Simulation summary

[PET-OMat-S (machine-learned potential)] D0a NbNi₃, (010) biaxial strain, ε_∥ = +1.6%, ε_⊥ = 0 (remark: without LO-TO splitting): highest-frequency Γ mode without LO–TO splitting = 242 cm^-1
[HSE06] Nb₂O₈SrTi in #12, constrained to the SrGeNb₂O₈ lattice (remark: without LO-TO splitting): highest-frequency Γ mode without LO–TO splitting = 946 cm^-1
[PET-OMat-S (machine-learned potential)] Zn6HgS6Se in R3m (remark: without LO-TO splitting): highest-frequency Γ mode without LO–TO splitting = 325 cm^-1
[HISS] AgAlO₂ in #122 (remark: without LO-TO splitting): highest-frequency Γ mode without LO–TO splitting = 834 cm^-1 [lab value: AgAlO2 (3-layer polytype, R-3m): highest zone-centre phonon = 711 cm⁻¹ (powder, Raman)]